Compound & Space group & System & Functional & Result & measured \\
\hline
Ta$_{2}$WRu & P4/mmm & - & MACE-MPA-0 (machine-learned potential) & Voigt–Reuss–Hill shear modulus 116.3 GPa; Young's modulus (Voigt–Reuss–Hill average) 307.2 GPa; stiffness matrix element C11 465.7 GPa; stiffness matrix element C12 199.7 GPa; stiffness matrix element C13 191.2 GPa; stiffness matrix element C33 473.9 GPa & - \\
K$_{2}$HgO$_{2}$ & I4/mmm & - & DFT-PBEsol & Voigt–Reuss–Hill shear modulus 15.88 GPa; Young's modulus (Voigt–Reuss–Hill average) 41.05 GPa; stiffness matrix element C11 44.82 GPa; stiffness matrix element C12 18.54 GPa; stiffness matrix element C13 21.97 GPa & - \\
Mg$_{3}$Bi$_{2}$ & P$\bar{3}$m1 & at the lattice parameters of Mg$_{3}$Sb$_{2}$ & DFT-PBEsol & Voigt–Reuss–Hill shear modulus 20.48 GPa; Young's modulus (Voigt–Reuss–Hill average) 54.39 GPa; stiffness matrix element C11 80.15 GPa; stiffness matrix element C12 46.60 GPa; stiffness matrix element C13 32.94 GPa; stiffness matrix element C33 88.43 GPa & unstrained Mg3Bi2 (P-3m1): shear modulus 13.4 GPa (resonant ultrasound spectroscopy), Young's modulus 36 GPa (by resonant ultrasound spectroscopy) \\
Cd$_{2}$TiSnO$_{6}$ & R3 & - & DFT-PBE & Voigt–Reuss–Hill shear modulus 42.40 GPa; Young's modulus (Voigt–Reuss–Hill average) 115.3 GPa; largest normal-mode wavenumber at the simulation cell's Brillouin-zone center 621.4 cm⁻¹; mixing energy relative to CdTiO$_{3}$ and CdSnO$_{3}$ in the R$\bar{3}$ structure 25.79 meV atom⁻¹; Poisson's ratio (Voigt–Reuss–Hill average) 0.360; polycrystalline longitudinal sound velocity 5.551 km s⁻¹ & - \\
AlNbC & R3m & - & PET-MAD-S 1.6 (machine-learned potential) & Voigt–Reuss–Hill shear modulus 87.92 GPa; Young's modulus (Voigt–Reuss–Hill average) 223.2 GPa; stiffness matrix element C11 355.8 GPa; stiffness matrix element C12 100.1 GPa; stiffness matrix element C13 129.5 GPa; stiffness matrix element C33 150.4 GPa & - \\
alpha-Li$_{2}$O & - & - & DFT-PBE & Voigt–Reuss–Hill shear modulus 67.83 GPa; Young's modulus (Voigt–Reuss–Hill average) 158.4 GPa; stiffness matrix element C11 202.3 GPa; stiffness matrix element C12 17.94 GPa; stiffness matrix element C44 55.14 GPa & Young's modulus 140 GPa (ceramic), C11 216 GPa, C12 21.5 GPa (300 K, inelastic neutron scattering), C44 59 GPa (300 K, inelastic neutron scattering) \\
Ga$_{3}$NP$_{2}$ & P3m1 & - & DFT-PBEsol & Voigt–Reuss–Hill shear modulus 52.46 GPa; Young's modulus (Voigt–Reuss–Hill average) 133.7 GPa; stiffness matrix element C11 166.6 GPa; stiffness matrix element C12 65.58 GPa; stiffness matrix element C13 53.21 GPa; stiffness matrix element C33 215.4 GPa & - \\
cubic Laves phase LuAl$_{2}$ & - & - & PET-OMAD-S (machine-learned potential) & Voigt–Reuss–Hill shear modulus 57.87 GPa; Young's modulus (Voigt–Reuss–Hill average) 141.5 GPa; stiffness matrix element C11 168.8 GPa; stiffness matrix element C12 43.19 GPa; stiffness matrix element C44 54.79 GPa; Poisson's ratio (Voigt–Reuss–Hill average) 0.223 & - \\
Ca$_{2}$Bi & I4/mmm & - & PET-OMAD-S (machine-learned potential) & Voigt–Reuss–Hill shear modulus 23.74 GPa; Young's modulus (Voigt–Reuss–Hill average) 57.16 GPa; stiffness matrix element C11 57.59 GPa; stiffness matrix element C12 15.88 GPa; stiffness matrix element C13 15.22 GPa; stiffness matrix element C33 85.75 GPa & - \\
rutile SnO2 & P42/mnm & - & PET-OMAD-S (machine-learned potential) & Voigt–Reuss–Hill shear modulus 61.71 GPa; Young's modulus (Voigt–Reuss–Hill average) 166.4 GPa; stiffness matrix element C11 194.2 GPa; stiffness matrix element C12 178.5 GPa; stiffness matrix element C13 136.5 GPa; stiffness matrix element C33 387.4 GPa & shear modulus 101.8 GPa (cassiterite (rutile structure), 298 K, isotropic average), Young's modulus 262 GPa (single crystal, Voigt-Reuss-Hill average of ultrasonic elastic constants), C11 262 GPa (single crystal, ultrasonic pulse superposition), C12 177.2 GPa (cassiterite (rutile structure), 298 K), C13 155.5 GPa (cassiterite (rutile structure), 298 K), C33 449.6 GPa (cassiterite (rutile structure), 298 K) \\
NaCl-type KI & - & - & DFT-PBE & Voigt–Reuss–Hill shear modulus 5.67 GPa; Young's modulus (Voigt–Reuss–Hill average) 14.44 GPa; stiffness matrix element C11 24.16 GPa; stiffness matrix element C12 3.89 GPa; stiffness matrix element C44 3.76 GPa; largest normal-mode wavenumber at the simulation cell's Brillouin-zone center 97.10 cm⁻¹ & shear modulus 6.21 GPa, Young's modulus 14 GPa, C11 27.6 GPa (NaCl structure, single crystal, 298 K, adiabatic, ultrasonic), C12 4.3 GPa (cubic, single crystal, 298 K), C44 3.64 GPa (cubic, single crystal, 300 K) \\
LiGaS2 & I-42d & - & PET-OMAD-S (machine-learned potential) & Voigt–Reuss–Hill shear modulus 21.65 GPa; Young's modulus (Voigt–Reuss–Hill average) 56.02 GPa; stiffness matrix element C11 64.66 GPa; stiffness matrix element C12 29.05 GPa; stiffness matrix element C13 39.27 GPa; stiffness matrix element C33 64.41 GPa & - \\
ordered Sc$_{0.5}$Ga$_{0.5}$N & R$\bar{3}$m & - & PET-OMAD-S (machine-learned potential) & Voigt–Reuss–Hill shear modulus 97.48 GPa; Young's modulus (Voigt–Reuss–Hill average) 254.7 GPa; stiffness matrix element C11 424.5 GPa; stiffness matrix element C12 143.2 GPa; stiffness matrix element C13 106.8 GPa; stiffness matrix element C33 412.9 GPa & - \\
B3 BeS & - & - & PET-OMAD-S (machine-learned potential) & Voigt–Reuss–Hill shear modulus 62.56 GPa; Young's modulus (Voigt–Reuss–Hill average) 153.2 GPa; stiffness matrix element C11 151.2 GPa; stiffness matrix element C12 63.20 GPa; stiffness matrix element C44 79.22 GPa; largest normal-mode wavenumber at the simulation cell's Brillouin-zone center 645.0 cm⁻¹ & - \\
GeSSe & P3m1 & -1.5% uniaxial strain along [0001] & PBE+D3(BJ) & Voigt–Reuss–Hill shear modulus 22.52 GPa; Young's modulus (Voigt–Reuss–Hill average) 57.37 GPa; stiffness matrix element C11 125.8 GPa; stiffness matrix element C12 42.23 GPa; stiffness matrix element C13 22.37 GPa; stiffness matrix element C33 35.50 GPa & - \\
3R-CaSi$_{2}$ & R$\bar{3}$m & - & PET-OMAD-S (machine-learned potential) & Voigt–Reuss–Hill shear modulus 44.36 GPa; Young's modulus (Voigt–Reuss–Hill average) 107.5 GPa; stiffness matrix element C11 125.0 GPa; stiffness matrix element C12 40.71 GPa; stiffness matrix element C13 26.06 GPa; stiffness matrix element C33 124.8 GPa & - \\
ordered Sr$_{0.5}$Ca$_{0.5}$O & P4/mmm & - & PET-OMAD-S (machine-learned potential) & Voigt–Reuss–Hill shear modulus 64.37 GPa; Young's modulus (Voigt–Reuss–Hill average) 158.5 GPa; largest normal-mode wavenumber at the simulation cell's Brillouin-zone center 368.4 cm⁻¹; mixing energy relative to SrO and CaO in the Fm$\bar{3}$m structure 48.86 meV atom⁻¹; Poisson's ratio (Voigt–Reuss–Hill average) 0.231; polycrystalline longitudinal sound velocity 6.516 km s⁻¹ & - \\
Ag & Fm-3m & - & EAM (force field) & Voigt–Reuss–Hill shear modulus 29.86 GPa; Young's modulus (Voigt–Reuss–Hill average) 81.77 GPa; stiffness matrix element C11 124.8 GPa; stiffness matrix element C12 93.82 GPa; stiffness matrix element C44 46.27 GPa; Poisson's ratio (Voigt–Reuss–Hill average) 0.369 & shear modulus 30.3 GPa (fcc), Young's modulus 83 GPa (bulk reference value), C11 124 GPa (single crystal, 300 K), C12 89.4 GPa (single crystal), C44 43.7 GPa (single crystal), Poisson's ratio 0.38 (bulk) \\
W2RhAl5 & P4/mmm & - & PET-MAD-S 1.6 (machine-learned potential) & Voigt–Reuss–Hill shear modulus 79.67 GPa; Young's modulus (Voigt–Reuss–Hill average) 206.0 GPa; stiffness matrix element C11 252.5 GPa; stiffness matrix element C12 154.3 GPa; stiffness matrix element C13 95.82 GPa; stiffness matrix element C33 295.8 GPa & - \\
Hf3TaC4 & Pm-3m & - & PET-OMAD-S (machine-learned potential) & Voigt–Reuss–Hill shear modulus 171.6 GPa; Young's modulus (Voigt–Reuss–Hill average) 420.1 GPa; largest normal-mode wavenumber at the simulation cell's Brillouin-zone center 593.6 cm⁻¹; mixing energy relative to TaC and HfC in the Fm$\bar{3}$m structure -36.41 meV atom⁻¹; Poisson's ratio (Voigt–Reuss–Hill average) 0.224; polycrystalline longitudinal sound velocity 6.003 km s⁻¹ & - \\
HfSiC$_{2}$ & P3m1 & - & DFT-PBEsol & Voigt–Reuss–Hill shear modulus 61.35 GPa; Young's modulus (Voigt–Reuss–Hill average) 164.3 GPa; stiffness matrix element C11 284.6 GPa; stiffness matrix element C12 101.7 GPa; stiffness matrix element C13 131.4 GPa & - \\
B$_{2}$NP & P3m1 & shear strain of +1.8% between the [11$\bar{2}$0] and [1$\bar{1}$00] directions & DFT-PBEsol & Voigt–Reuss–Hill shear modulus 190.7 GPa; Young's modulus (Voigt–Reuss–Hill average) 444.3 GPa; strain energy 1.660 meV atom⁻¹; shear stress component 3.355 GPa; Poisson's ratio (Voigt–Reuss–Hill average) 0.165; polycrystalline longitudinal sound velocity 12.22 km s⁻¹ & - \\
AgCuIn & F$\bar{4}$3m & - & PET-OMat-S (machine-learned potential) & Voigt–Reuss–Hill shear modulus 12.35 GPa; Young's modulus (Voigt–Reuss–Hill average) 34.94 GPa; stiffness matrix element C11 82.76 GPa; stiffness matrix element C12 60.82 GPa; stiffness matrix element C44 13.37 GPa; Poisson's ratio (Voigt–Reuss–Hill average) 0.414 & - \\
SrGaSnH & P3m1 & - & DFT-PBEsol & Voigt–Reuss–Hill shear modulus 33.87 GPa; Young's modulus (Voigt–Reuss–Hill average) 80.86 GPa; stiffness matrix element C11 117.6 GPa; stiffness matrix element C12 29.54 GPa; stiffness matrix element C13 19.93 GPa & - \\
zinc-blende ZnTe & - & - & DFT-PBEsol & Voigt–Reuss–Hill shear modulus 24.15 GPa; Young's modulus (Voigt–Reuss–Hill average) 62.75 GPa; stiffness matrix element C11 72.97 GPa; stiffness matrix element C12 41.64 GPa; stiffness matrix element C44 32.29 GPa & shear modulus 23.4 GPa, Young's modulus 61.1 GPa, C11 71.3 GPa (cubic), C12 40.8 GPa (zincblende, 298 K), C44 31.15 GPa (cubic, single crystal, 298 K) \\
CdMgS2 & P3m1 & - & PET-OMAD-S (machine-learned potential) & Voigt–Reuss–Hill shear modulus 16.27 GPa; Young's modulus (Voigt–Reuss–Hill average) 44.60 GPa; stiffness matrix element C11 80.14 GPa; stiffness matrix element C12 49.67 GPa; stiffness matrix element C13 42.47 GPa; stiffness matrix element C33 86.64 GPa & - \\
Nb$_{2}$RuC & P6$_{3}$/mmc & - & MACE-MPA-0 (machine-learned potential) & Voigt–Reuss–Hill shear modulus 68.66 GPa; Young's modulus (Voigt–Reuss–Hill average) 186.7 GPa; stiffness matrix element C11 340.9 GPa; stiffness matrix element C12 157.4 GPa; stiffness matrix element C13 169.8 GPa; stiffness matrix element C33 318.8 GPa & - \\
RuAgPt$_{2}$ & P3m1 & - & SevenNet-0 (machine-learned potential) & Voigt–Reuss–Hill shear modulus 36.68 GPa; Young's modulus (Voigt–Reuss–Hill average) 103.8 GPa; stiffness matrix element C11 305.9 GPa; stiffness matrix element C12 196.6 GPa; stiffness matrix element C13 147.4 GPa; stiffness matrix element C33 263.6 GPa & - \\
CuAlTe2 & I-42d & - & DFT-PBEsol & Voigt–Reuss–Hill shear modulus 25.33 GPa; Young's modulus (Voigt–Reuss–Hill average) 66.30 GPa; stiffness matrix element C11 79.61 GPa; stiffness matrix element C12 46.33 GPa; stiffness matrix element C13 46.98 GPa & - \\
PbNb2O6 & P-31m & - & PET-OMAD-S (machine-learned potential) & Voigt–Reuss–Hill shear modulus 38.59 GPa; Young's modulus (Voigt–Reuss–Hill average) 101.8 GPa; stiffness matrix element C11 211.9 GPa; stiffness matrix element C12 116.4 GPa; stiffness matrix element C13 54.22 GPa; stiffness matrix element C33 88.45 GPa & PbNb2O6 (phase not stated): Young's modulus 29 GPa (ceramic, 298 K) \\
TaP & P$\bar{6}$m2 & - & PET-OMAD-S (machine-learned potential) & Voigt–Reuss–Hill shear modulus 113.0 GPa; Young's modulus (Voigt–Reuss–Hill average) 284.8 GPa; stiffness matrix element C11 268.8 GPa; stiffness matrix element C12 118.4 GPa; stiffness matrix element C13 166.6 GPa; stiffness matrix element C33 405.8 GPa & - \\
Nowotny–Juza LiCdN & - & - & DFT-PBEsol & Voigt–Reuss–Hill shear modulus 29.72 GPa; Young's modulus (Voigt–Reuss–Hill average) 80.96 GPa; stiffness matrix element C11 199.2 GPa; stiffness matrix element C12 46.90 GPa; stiffness matrix element C44 13.89 GPa; Poisson's ratio (Voigt–Reuss–Hill average) 0.362 & - \\